SevenNet-0 (machine-learned potential) run on CoCu8 (I4/mmm) finished: GH = 36.66 GPa, VRH-averaged elastic modulus E = 101.2 GPa, c11 = 198.8 GPa, c12 = 101.4 GPa, c13 = 124.9 GPa, c33 = 169.7 GPa
SevenNet-l3i5 (machine-learned potential) run on Nb6NiAg (Pm-3) finished: GH = 47.85 GPa, VRH-averaged elastic modulus E = 132.1 GPa, c11 = 286.0 GPa, c12 = 131.9 GPa, c44 = 34.43 GPa, Poisson's ratio from the Hill-averaged bulk and shear moduli = 0.380
MACE-MPA-0 (machine-learned potential) run on LuTaN2O (P4mm), at 10 GPa finished: GH = 31.24 GPa, VRH-averaged elastic modulus E = 87.42 GPa, c11 = 265.3 GPa, c12 = 97.94 GPa, c13 = 114.7 GPa, c33 = 154.3 GPa
SevenNet-l3i5 (machine-learned potential) run on Mg7Se6Te (R3m) finished: GH = 18.15 GPa, VRH-averaged elastic modulus E = 47.61 GPa, c11 = 72.74 GPa, c12 = 31.12 GPa, c13 = 25.32 GPa, c33 = 70.93 GPa
MACE-MPA-0 (machine-learned potential) run on Pd4Ag3Al (I4/mmm) finished: GH = 38.24 GPa, VRH-averaged elastic modulus E = 103.9 GPa, c11 = 163.5 GPa, c12 = 81.71 GPa, c13 = 117.1 GPa, c33 = 148.2 GPa
PET-MAD-S 1.6+D3(BJ) (machine-learned potential) run on Cs2SnBr4I2 (I4/mmm) finished: GH = 6.72 GPa, VRH-averaged elastic modulus E = 17.42 GPa, c11 = 22.76 GPa, c12 = 6.49 GPa, c13 = 12.81 GPa, c33 = 19.16 GPa
DFT (PBEsol) run on CuCl (copper(I) chloride) (F-43m), on the lattice of CuBr finished: GH = 14.76 GPa, VRH-averaged elastic modulus E = 36.67 GPa, c11 = 35.95 GPa, c12 = 17.55 GPa, c44 = 20.27 GPa; vs observed: unstrained CuCl (F-43m): shear modulus = 8.9 GPa, Young's modulus = 24.8 GPa, C11 = 45.4 GPa (single crystal, 300 K); unstrained CuCl (sphalerite, F-43m): C12 = 36.3 GPa, C44 = 14.5 GPa (300 K)
rev-vdW-DF2 run on AlSeF (P-1) finished: GH = 12.74 GPa, VRH-averaged elastic modulus E = 32.94 GPa, Poisson's ratio from the Hill-averaged bulk and shear moduli = 0.292
MACE-MPA-0 (machine-learned potential) run on Ga3Al2As2Sb3 (I-4m2) finished: GH = 27.61 GPa, VRH-averaged elastic modulus E = 70.78 GPa, c11 = 96.33 GPa, c12 = 21.98 GPa, c13 = 42.98 GPa, c33 = 77.56 GPa
SevenNet-l3i5 (machine-learned potential) run on VZnCd2Sn3 (C2/m) (remark: not the ground state; doubtful: it relaxed to a cell whose proportions differ from the given one's by over 8%) finished: GH = 9.95 GPa, VRH-averaged elastic modulus E = 27.99 GPa, Poisson's ratio from the Hill-averaged bulk and shear moduli = 0.406, polycrystalline longitudinal sound velocity = 2.972 km s⁻¹, shear sound speed (polycrystalline) = 1.182 km s⁻¹, θD from elastic constants = 139.8 K
PET-MAD-S 1.6 (machine-learned potential) run on Mg2AgAu3Cu10 (Cm) finished: GH = 25.17 GPa, VRH-averaged elastic modulus E = 70.17 GPa, Poisson's ratio from the Hill-averaged bulk and shear moduli = 0.394, polycrystalline longitudinal sound velocity = 3.771 km s⁻¹, shear sound speed (polycrystalline) = 1.579 km s⁻¹, θD from elastic constants = 219.5 K
PET-MAD-S 1.6 (machine-learned potential) run on Ta5Sn3 (I4/mcm) finished: GH = 73.75 GPa, VRH-averaged elastic modulus E = 192.2 GPa, c11 = 328.8 GPa, c12 = 121.8 GPa, c13 = 73.91 GPa, c33 = 277.9 GPa